Calculated properties

Formula	Space group	System	Theory	Result	experiment
cubic Li<sub>3</sub>Ga intermetallic	Fm-3m, cubic	cell parameters taken from Li<sub>3</sub>Au	DFT (PBEsol)	density of states within about 0.2 eV of the Fermi level 0.380 states/eV per atom; mean Fermi velocity 8.323 10⁵ m/s; Drude plasma energy (mean over directions) 6.920 eV; resistivity times mean free path, ρλ (mean over directions) 8.911 10⁻¹⁶ Ω m²	-
rhombohedral titanium molybdenum sulfide (TiMoS<sub>4</sub>)	R3m, rhombohedral	-	rVV10	volume 19 Å³ per atom	-
AlInN2	Pmc21	-	hybrid DFT (HSE06)	calculated band gap 2.5 eV	Al0.5In0.5N (alloy, wurtzite, P63mc): optical gap = 2.56 eV (film, sputtered on sapphire, degenerate n-type 10^20-10^21 cm-3, Burstein-Moss shifted)
L12 TaIr<sub>3</sub>	Pm-3m, cubic	external pressure of 2 GPa	DFT (PBEsol)	volume 15 Å³ per atom	TaIr3 (Pm-3m) at ambient pressure: volume = 14.70 Å³/atom (diffraction)